DFT results

Within EAM (force field), Ag in Fm-3m (+3% uniaxial strain along [110], other dimensions held) is found to have an E_strained − E_unstrained of 7.156 meV/atom and a σ_uniaxial (tensile > 0) of 4.220 GPa.
Ga₂InAs₃ in #186 was studied in GFN1-xTB (tight binding), where its Voigt–Reuss–Hill shear modulus equals 24.44 GPa, its VRH-averaged elastic modulus E equals 64.47 GPa, its C11 equals 92.96 GPa, its C12 equals 43.39 GPa, its C13 equals 34.81 GPa and its C33 equals 124.5 GPa.
Within DFT (LDA), Cs3Bi in Fm-3m is found to have a CBM effective mass of 0.13 m0.
SrPbTi2O6 in P4/mmm (-0.5% biaxial strain in the (001) plane) was studied in DFT-r2SCAN, where its computed minimum vertical band gap equals 2.456 eV.
Rh₂P (dirhodium phosphide) in #62 (fixed Co₂P cell) was studied in DFT-PBEsol, where its electronic DOS in a window of about ±0.4 eV centered on the Fermi energy equals 0.440 states/eV per atom.
Within r²SCANh, polar orthorhombic zirconium oxide is found to have a computed VBM–CBM gap of 5.2 eV. As measured, ZrO2 (phase not stated) has a band gap of 5.6 eV.
A-type yttrium(III) oxide (+1% equibiaxial strain in (0001)) was studied in HSE06@PBE, where its computed minimum vertical band gap equals 6.045 eV. When unstrained Y2O3 (bixbyite, Ia-3) is measured, the band gap is 5.5 eV.
GeSe₂ (germanium(IV) selenide) in #164 was studied in PBE+D3(BJ), where its electronic DOS in a window of about ±0.2 eV centered on the Fermi energy equals 0.282 states/eV per atom, its direction-averaged Drude plasma frequency equals 1.981 eV, its free-carrier plasma energy in the ab plane equals 2.070 eV, its intraband plasma frequency ωp (E ∥ c) equals 1.790 eV, its direction-averaged ρλ equals 44.75 10⁻¹⁶ Ω m² and its resistivity–mean free path product in the basal plane equals 43.83 10⁻¹⁶ Ω m².